DFT results

formula; space group; system; measured; functional; remark; result
rutile-type zinc difluoride; -; -; highest zone-centre phonon = 522 cm⁻¹ (rutile, B2g Raman); optB86b-vdW; without LO-TO splitting; maximum zone-center phonon frequency (no LO-TO splitting) 502 1/cm
Sr-åkermanite (strontium magnesium disilicate); P-421m; -; -; B3LYP; -; theoretical minimum direct band gap 6.86 eV
thulium orthophosphate; I41/amd; -; bulk modulus = 144 GPa (zircon, 300 K, high-pressure XRD); RPBE; -; bulk modulus B0 124 GPa
theta-Fe4Al13; C2/m; -; -; RPBE; -; ΔHf -0.3 eV atom⁻¹
L12 Cu3Au; -; -; formation enthalpy = -0.0694 eV/atom (L12); LAK; -; ΔHf 0.0 eV atom⁻¹
monoclinic NaSbS2; C2/c; -; -; rVV10; -; ΔHf -0.8 eV atom⁻¹
vacancy-ordered double perovskite cesium hexaiodotellurate; -; lattice parameters and atomic positions from r2SCAN+rVV10; -; r2SCANh; -; theoretical minimum direct band gap 2.21 eV
NaCl-type barium sulphide; -; -; a = 6.39 Å (rock salt); DFT-r2SCAN; -; lattice parameter a 6.427 angstrom